DFT results

Within r2SCAN meta-GGA, tetragonal Sc$_3$CoIn$_2$ in P4/mmm, no. 123 is found to have a volume of 20.1 Å³/atom. Within BEEF-vdW, TiPtS2Se2 in P-3m1 (at 4.5 GPa) is found to have a volume of 19.3 Å³/atom. Cd5SSe3Te in R3m was studied in Stillinger-Weber (force field), where its volume equals 28.2 Å³/atom. Bi2AsN in P4/mmm was studied in optB88-vdW, where its volume equals 22.7 Å³/atom. Within rev-vdW-DF2, monoclinic Sn$_2$Ge$_2$S$_3$Te in Pm, no. 6 is found to have a volume of 26.3 Å³/atom. In the lab, BaCO3 (Pnma) shows a volume of 15.19 Å³/atom (diffraction). monoclinic BaCO$_3$ in P2$_1$/m, no. 11 was studied in WC, where its volume equals 15.6 Å³/atom. Within HSE06 hybrid DFT, monoclinic InGa$_3$As$_2$SbP in Pm, no. 6 is found to have a volume of 25.1 Å³/atom. Within r2SCAN meta-GGA, MoFe4 in I4/m (remark: doubtful) is found to have a volume of 12.4 Å³/atom. rhombohedral BeCd$_3$Te$_3$Se in R3m, no. 160 was studied in DFT (PBEsol), where its volume equals 29.2 Å³/atom. Within mBEEF, tetragonal MgLa$_3$Y$_2$ in P4/mmm, no. 123 is found to have a volume of 33.8 Å³/atom. orthorhombic Y$_2$Au$_2$Ga in Cmmm, no. 65 was studied in DFT (PBEsol), where its volume equals 21.6 Å³/atom. Within HSE06 hybrid DFT, GaNaTe2 in I-42d, No. 122 is found to have a volume of 34.2 Å³/atom.